DFT results

cubic lithium antimonide (Li₃Sb) (space group Fm-3m, cubic) | GW (G0W0 from PBEsol) | theoretical band gap E_g: 1.31 eV [measured: band gap = 1.25 eV (β)]
hexagonal Ba₂Hf₂P₃Cl₃ (space group P-6m2, hexagonal) | LDA | theoretical band gap E_g: 0.00 eV
LiBO2 (space group P21/c) | HSE | theoretical band gap E_g: 7.56 eV [measured: optical gap = 7.56 eV (vacuum-UV transmission cutoff)]
rhombohedral sodium bismuth selenide (NaBiSe₂) (space group R-3m, rhombohedral) | HSE06@PBE | theoretical band gap E_g: 1.67 eV
Re3MoS4Se4 (space group Pm) | PBE+D3(BJ) | theoretical band gap E_g: 0.00 eV
Tl2Na2PBr (space group P4mm), on the lattice of Cs2Na2PBr | HSE06@PBE | theoretical band gap E_g: 0.93 eV
siderite (FeCO₃), ε_biax = +1.6% in the (0001) plane | GGA-PBEsol | theoretical band gap E_g: 0.00 eV
orthorhombic barium titanium tin oxide (Ba₂TiSnO₆) (space group Pmm2, orthorhombic), ε_biax = -1.5% in the (001) plane | RPBE | theoretical band gap E_g: 1.86 eV
LiNbBr6 (space group R-3) | PBE0@PBE | theoretical band gap E_g: 3.21 eV
phenacite-type Ge₃N₄, (0001) plane strained biaxially by +2.4%, remaining dimensions unchanged | HSE | theoretical band gap E_g: 2.84 eV
cubic aluminum nitride (AlN) (space group Fm-3m, cubic), ε_biax = -2% in the (001) plane | HSE06@PBE | theoretical band gap E_g: 5.75 eV [measured: unstrained AlN (P63mc): band gap = 6.3 eV (direct)]
hexagonal YNbSe₂Te₂ (space group P-6m2, hexagonal) | LDA (VWN) | theoretical band gap E_g: 0.00 eV
Si4Ge2CSn (space group P3m1), P3m1 order with 23% unlike pairs | GFN1-xTB (tight binding) | theoretical band gap E_g: 0.00 eV
inverse perovskite LiBaF₃ | optB88-vdW | theoretical band gap E_g: 6.77 eV [measured: band gap = 9.8 eV]
ZrTaMo2Se8, sheet | r²SCAN | theoretical band gap E_g: 0.00 eV
WMo2S6 (space group Cm), -0.75% uniaxial strain along [010] | HSE06@PBE | theoretical band gap E_g: 1.31 eV
orthorhombic GeF₂ (space group P2₁2₁2₁, orthorhombic) | HSEsol | theoretical band gap E_g: 5.14 eV
trigonal Zn₆SeS₂Te₃ (space group P31m, trigonal) | HSE | theoretical band gap E_g: 1.28 eV
Nb2O5 (space group Pmmn) | HSE | theoretical band gap E_g: 3.40 eV [measured: Nb2O5 (phase not stated): band gap = 3.4 eV (approximate)]
monoclinic tin zinc oxide (Sn₃ZnO₄) (space group C2/m, monoclinic) | PBE0 | theoretical band gap E_g: 2.23 eV
monoclinic ordered W₀.₂₅Mo₀.₇₅SeTe (space group Pm, monoclinic) | GGA-PBE | theoretical band gap E_g: 0.65 eV
rhombohedral manganese vanadium oxide (MnVO₃) (space group R-3, rhombohedral) | GGA-PBE (remark: doubtful) | theoretical band gap E_g: 0.00 eV
Bi₂SbAsSe₃Te₃, two-dimensional crystal | GGA-PBEsol | theoretical band gap E_g: 0.68 eV
rhombohedral yttrium aluminum oxide (YAlO₃) (space group R-3c, rhombohedral) | PBE0@PBE | theoretical band gap E_g: 7.79 eV